Calculated properties

Cs₂Ac₂US₆ (C2/m) by r2SCAN+rVV10 -> energy above hull 59 meV/atom, cohesive energy 5.12 eV/atom, density 4.87 g/cm³, formation energy with spin-orbit coupling -2.056 eV/atom
C₁₄H₁₂Ag₂N₂O₄ (C2/c) by r2SCAN with spin–orbit coupling -> valence spin splitting 0.00 meV, valence spin splitting coefficient α 0.00 eV Å, conduction spin splitting 0.00 meV, conduction spin splitting coefficient α 0.00 eV Å
ScHfZrRh (P4mm) by r²SCAN -> formation energy -0.5 eV per atom
Pd3Au12In (P4/mmm) by r²SCAN -> interband ε2 (0.5 eV) 78, interband ε2 (0.75 eV) 40, interband ε2 (1 eV) 22, interband ε2 (1.25 eV) 16, interband ε2 (1.5 eV) 14, interband ε2 (2 eV) 10
V₁₅Ru (Pm3̄m) by r²SCAN -> magnetisation 0.17 T, spin polarisation at Fermi level -20 %
Ba5(BO3)3F (Pnma) by HSE06 -> calculated band gap 5.7 eV; vs experiment: optical gap 5.42 eV (orthorhombic, Sr5(BO3)3F type, single crystal, 80 K, optical absorption)
TlMo3O8 (C2/m) by r2SCAN+U shifted to the HSE06 gap -> calculated onset above band gap 0.22 eV, onset of direct absorption at 10 per μm 2.69 eV, direct absorption at 589 nm 0.00 per μm, efficiency of an ideal solar cell 0.5 μm thick by direct absorption 11.3 %
AlHSe (Pnnm) by r2SCAN+rVV10 -> electron mass within layers 0.57 m_e, electron density of states mass 1.2 m_e, effective density of conduction states at 300 K 3.2e+19 per cm³, distance to the next conduction band 0.00 eV, hole mass 1.4 m_e, hole mass within layers 1.6 m_e